When TaNbP2 in Imm2 (+1% biaxial strain in the (010) plane) is calculated with PBEsol, the ΔE vs. the undeformed cell is 3.319 meV per atom and the mean in-plane stress σ∥ (positive = tensile) is 3.150 GPa. We ran PBEsol on orthorhombic CuPbOS in #47 and found that its density of states within about 0.2 eV of the Fermi energy is 0.393 states/eV per atom and its avg. Fermi velocity vF is 4.993 10⁵ m/s. We ran MACE-MPA-0 (machine-learned potential) on trigonal SnSi2C3 in #156 and found that its lowest zone-center optical phonon frequency (negative if imaginary) is 119.8 cm^-1. We ran PBE on trigonal Mg4S2SeTe in #156 (-4.5% biaxial strain in the (0001) plane, other dimensions held) (remark: doubtful) and found that its mean clamped-ion dielectric constant is 4.743 and its mean long-wavelength refractive index is 2.178. When orthorhombic TiNb2HfO8 in #35 is calculated with PBEsol, the formation energy per atom is -2.99 eV/atom. We ran GW (G0W0@LDA) on tetragonal Mg2NaKAs2 in #99 (+3% biaxial strain in the (100) plane) and found that its calculated band gap is 1.20 eV. When trigonal CdS in #152 is calculated with PBE, the volume per atom is 23.2 Å^3/atom. When CdS (F-43m) is measured, the volume is 24.81 Å³/atom (diffraction). When PtPdSi2 in Pmn21 is calculated with LDA, the d_max from Pt to its first coordination shell is 2.881 angstrom. We ran optB88-vdW on 1T-HfSe2 in #164 and found that its bulk modulus B0 is 33 GPa. We ran PBEsol on InGaO3 in R3c and found that its me* is 0.18 m₀. When monoclinic Ni3Fe2Mn in #10 is calculated with r2SCAN, the total magnetic moment per atom is 1.90 μB per atom. We ran LDA on a sheet of Mo2SeS3 (-1.6% biaxial strain in its plane) and found that its mean nearest-neighbour distance is 2.384 angstrom, its height difference Δz between the highest and lowest atoms is 3.290 angstrom, its shortest bond length from Mo to its first coordination sphere is 2.360 angstrom and its d_max from Mo to its first coordination shell is 2.490 angstrom. We ran LDA on monoclinic NbTaC2 in #12 and found that its density of states within about 0.4 eV of the Fermi energy is 0.351 states/eV per atom. We ran PET-OMAD-S (machine-learned potential) on tetragonal TaHfC2 in #123 and found that its volume per atom is 11.5 Å^3/atom. When orthorhombic Fe2AsSb in #38 (+3% biaxial strain in the (001) plane, other dimensions held) is calculated with PBEsol, the mean nearest-neighbour distance is 2.455 angstrom, the shortest bond length from As to its first coordination sphere is 2.379 angstrom and the d_max from As to its first coordination shell is 2.509 angstrom. We ran PET-OMat-S (machine-learned potential) on orthorhombic CoFeB2 in #31 (+3% biaxial strain in the (001) plane) and found that its ΔE vs. the undeformed cell is 19.44 meV per atom and its mean in-plane stress σ∥ (positive = tensile) is 12.64 GPa. We ran rev-vdW-DF2 on monoclinic MnSb2S4 (-1.5% biaxial strain in the (001) plane) and found that its max. atomic spin moment ms is 4.175 Bohr magnetons, its ΔE vs. the undeformed cell is 2.876 meV per atom and its mean in-plane stress σ∥ (positive = tensile) is -1.305 GPa. We ran RPBE on rhombohedral Sn4Ni3Ru in #146 and found that its density of states within about 0.2 eV of the Fermi energy is 0.525 states/eV per atom. We ran r2SCAN on monoclinic SnZnN2 in #14 and found that its theoretical density is 6.216 g/cm^3, its mean nearest-neighbour distance is 2.032 angstrom, its lattice parameter a is 5.733 angstrom, its unit-cell parameter b is 6.718 angstrom, its unit-cell parameter c is 5.886 angstrom and its lattice parameter β (conventional cell) is 90.90 °. When Al3B5N8 in Pmm2 is calculated with HSE06, the calculated band gap is 4.87 eV. When hexagonal Ga2Sr in #191 is calculated with PBEsol+D3(BJ), the volume per atom is 24.2 Å^3/atom. When tetragonal NaCsF2 in #123 is calculated with PET-MAD-S 1.6 (machine-learned potential), the volume per atom is 22.1 Å^3/atom. We ran PBE on monoclinic SnInAg in #8 (+2% biaxial strain in the (010) plane) and found that its density of states within about 0.2 eV of the Fermi energy is 0.458 states/eV per atom and its mean in-plane stress σ∥ (positive = tensile) is 0.748 GPa. We ran PBE on rhombohedral AlLu2ScO6 in #146 and found that its me* is 0.72 m₀. When Zn8S7Se in P3m1 (+1.5% biaxial strain in the (0001) plane) is calculated with MACE-MPA-0 (machine-learned potential), the volume per atom is 21.1 Å^3/atom. When monoclinic TaPb2LaO6 in #12 (-1.2% biaxial strain in the (001) plane) is calculated with r2SCAN, the d_max from Ta to its first coordination shell is 2.017 angstrom and the strain perpendicular to the (001) plane is 1.633 %. We ran MACE-MPA-0 (machine-learned potential) on α-GeTe in R3m (+1.5% biaxial strain in the (0001) plane) and found that its volume per atom is 28.9 Å^3/atom. In experiments on unstrained GeTe (Fm-3m), the volume is 26.81 Å³/atom (diffraction). We ran GW (G0W0@PBEsol) on trigonal Mo2S2SeTe in #156 (+1% biaxial strain in the (0001) plane) (remark: doubtful: the step to a band edge, which was taken from another method's bands, may not hold here) and found that its calculated band gap is 0.62 eV. We ran PBE on cubic Cr3HfN4 in #221 (remark: not the ground state) and found that its density of states within about 0.2 eV of the Fermi energy is 0.391 states/eV per atom, its degree of spin polarisation around EF is 34.80 % and its max. atomic spin moment ms is 2.513 Bohr magnetons. We ran PBE+D3(BJ) on monoclinic W4S5Te3 in #8 and found that its lattice parameter a is 26.50 angstrom, its unit-cell parameter b is 3.280 angstrom, its unit-cell parameter c is 5.617 angstrom, its theoretical density is 8.815 g/cm^3, its mean nearest-neighbour distance is 2.481 angstrom and its lattice parameter β (conventional cell) is 99.50 °. When Ge3Si in P63mc is calculated with PET-OMat-S (machine-learned potential) (remark: without LO-TO splitting), the maximum zone-center phonon frequency (no LO-TO splitting) is 382 cm^-1. We ran PBEsol on L12 Ni3Fe in Pm-3m and found that its total magnetic moment per atom is 1.17 μB per atom. Experiment gives it a saturation moment per atom of 1.2 μB (Cu3Au type, 0 K, ordered state).